{"formula": "LiAl2S3I", "sg": "Cm, No. 8", "xc": "r2SCAN", "remark": "without LO-TO splitting", "highest zone-center phonon [cm-1]": 467}
{"formula": "MnFe2Ni3", "sg": "P4/mmm, No. 123", "xc": "PBEsol+DMFT", "largest lasting moment of a d shell in the paramagnet [μB]": 3.472, "largest instantaneous moment of a d shell [μB]": 3.641}
{"formula": "B2 MnPd", "case": "biaxially strained by +2.4% in the (001) plane, cell otherwise fixed", "xc": "r2SCAN", "remark": "not the ground state; doubtful", "mean Fermi velocity [10⁵ m/s]": 5.691, "energy relative to the unstrained cell [meV/atom]": 9.787}
{"formula": "HfMoGe", "sg": "Pnma, No. 62", "case": "under biaxial strain of +0.5% in the (010) plane", "xc": "SevenNet-0 (machine-learned potential)", "remark": "without LO-TO splitting", "highest zone-center phonon [cm-1]": 237}
{"formula": "2H-CuGaO2", "xc": "SevenNet-l3i5 (machine-learned potential)", "volume [Å³/atom]": 11.4, "observed": "CuGaO2 (R-3m): volume = 11.32 Å³/atom (diffraction)"}
{"formula": "SrCu2O3", "sg": "Pmmn, No. 59", "case": "[001] axis strained uniaxially by -1%", "xc": "HSE06", "volume [Å³/atom]": 13.2}
{"formula": "ZrAuAl", "sg": "F-43m", "xc": "PBEsol", "theoretical smallest direct gap [eV]": 0.451}
{"formula": "Sn2CN4", "sg": "Aea2, No. 41", "xc": "PBEsol", "volume [Å³/atom]": 19.0}
{"formula": "BaCaAuAs", "sg": "F-43m, No. 216", "xc": "SevenNet-l3i5 (machine-learned potential)", "longitudinal speed of sound in a polycrystal [km/s]": 2.701, "transverse speed of sound in a polycrystal [km/s]": 0.814, "elastic Debye temperature [K]": 90.31}
{"formula": "MgHg2S3", "sg": "Cc, No. 9", "case": "[010] axis strained uniaxially by +1.2%", "xc": "r2SCAN", "volume [Å³/atom]": 24.9}
{"formula": "CsMg2Zn2As3", "sg": "Pmmm, No. 47", "xc": "PET-OMAD-S+D3(BJ) (machine-learned potential)", "remark": "without LO-TO splitting", "highest zone-center phonon [cm-1]": 308}
{"formula": "Sr2AuAs", "sg": "R3m, No. 160", "xc": "LDA", "formation energy [eV/atom]": -0.84}
{"formula": "CuHf2P3", "sg": "P-4m2", "xc": "WC", "remark": "doubtful: it includes the strain energy of another functional's geometry", "formation energy [eV/atom]": -0.84}
{"formula": "Ta2MoN3", "sg": "P-62c, No. 190", "xc": "LDA", "formation energy [eV/atom]": -1.21}
{"formula": "TaVSi2P2", "sg": "P4mm, No. 99", "case": "using the TaVSi2As2 cell parameters", "xc": "HSE06", "remark": "without LO-TO splitting", "highest zone-center phonon [cm-1]": 454}
{"formula": "Pd2PtIn3", "sg": "P-3m1", "xc": "HSE06", "formation energy [eV/atom]": -0.69}